DFT results

1. Bi4PO4I (C2/m, No. 12), (001) in-plane biaxial strain of +1.5%: PBEsol V/N 20 Å3/atom
2. PbZnSSe (P3m1), at 4 GPa: PET-OMat-S (machine-learned potential) V/N 27 Å3/atom
3. ordered InP0.8Sb0.1As0.1 (Pm, No. 6): PET-MAD-S 1.6+D3(BJ) (machine-learned potential) V/N 26 Å3/atom
4. CuPt-ordered In0.5Ga0.5Sb (R3m, No. 160): PBEsol V/N 32 Å3/atom
5. ordered GeSe0.5Te0.5 (P4/mmm, No. 123), at 2 GPa: PBEsol V/N 23 Å3/atom
6. Fe3Pt (R-3m, No. 166): MACE-MPA-0 (machine-learned potential) V/N 13 Å3/atom; vs experimental value: Fe3Pt (Pm-3m): volume = 14.49 Å³/atom (diffraction)
7. ordered Ba0.5Sr0.5BiSb (Cm, No. 8): PBE V/N 37 Å3/atom
8. ScAlO3 (R32), R3 order with 43% unlike pairs: PBEsol V/N 10 Å3/atom; vs experimental value: ScAlO3 (Pnma): volume = 9.30 Å³/atom (293 K, diffraction)
9. InGa5P2As4 (Pm, No. 6): PET-OMAD-S (machine-learned potential) V/N 23 Å3/atom
10. TaP (tantalum phosphide) (I4_1md, No. 109): r2SCAN V/N 16 Å3/atom
11. IrPt (R-3m, No. 166): revPBE V/N 15 Å3/atom
12. SnGe (R3m), +3% biaxial strain in the (0001) plane: MACE-MPA-0 (machine-learned potential) V/N 31 Å3/atom
13. V12AsP6 (P-6, No. 174): PBE V/N 13 Å3/atom
14. NiCu (Cmmm, No. 65): PBEsol V/N 11 Å3/atom
15. ordered Ta0.5Nb0.5InSe2 (P-6m2, No. 187), at 3 GPa: PBEsol V/N 22 Å3/atom
16. Pb2TeS (R-3m), -1.5% biaxial strain in the (0001) plane: PBE V/N 30 Å3/atom
17. 6H-silicon carbide (P6_3mc, No. 186), (0001) in-plane biaxial strain of +3%: PBEsol V/N 11 Å3/atom; vs experimental value: unstrained SiC (6-layer polytype, P63mc): volume = 10.36 Å³/atom (diffraction)
18. HfTiAg (I4mm, No. 107), (100) in-plane biaxial strain of -1%: PBEsol V/N 18 Å3/atom
19. Fe4PtPdNi2 (Pmm2, No. 25): EAM (force field) V/N 12 Å3/atom
20. BiSbSeTe2 (Cm, No. 8): PBE+D3(BJ) V/N 31 Å3/atom
21. Ag2LiScF6 (Fm-3m, No. 225), at 6 GPa: MACE-MPA-0 (machine-learned potential) V/N 12 Å3/atom
22. TaAs2 (tantalum diarsenide) (I4/mmm, No. 139): PBE V/N 17 Å3/atom
23. ordered Ge0.5Sn0.5S0.5Te0.5 (P4/mmm, No. 123): PET-MAD-S 1.6 (machine-learned potential) V/N 26 Å3/atom
24. Li12Mn4SO11 (Amm2, No. 38): PET-OMat-S (machine-learned potential) (remark: not the ground state) V/N 11 Å3/atom
25. VMoN2 (P-3m1), +3% uniaxial strain along [0001]: SevenNet-l3i5 (machine-learned potential) V/N 10 Å3/atom
26. Ni2NBr (P3m1), at 5 GPa: PET-MAD-S 1.6 (machine-learned potential) V/N 14 Å3/atom
27. Ru3NiCuAl3 (Amm2, No. 38): PBE V/N 13 Å3/atom
28. ordered Mg0.2Cd0.8Ag (P4/mmm, No. 123), (110) in-plane biaxial strain of -3%: PET-OMAD-S (machine-learned potential) V/N 17 Å3/atom
29. Sn2GeSeTe2 (P-3m1, No. 164), (0001) in-plane biaxial strain of +0.8%: PBE V/N 30 Å3/atom
30. MgAg5P (P4/mmm): PBEsol V/N 17 Å3/atom
31. Au3CuSn4 (C2/m, No. 12), (001) in-plane biaxial strain of -1%: SevenNet-0 (machine-learned potential) V/N 23 Å3/atom
32. ordered AgGaTe0.5Se1.5 (Fmm2, No. 42): PBE V/N 27 Å3/atom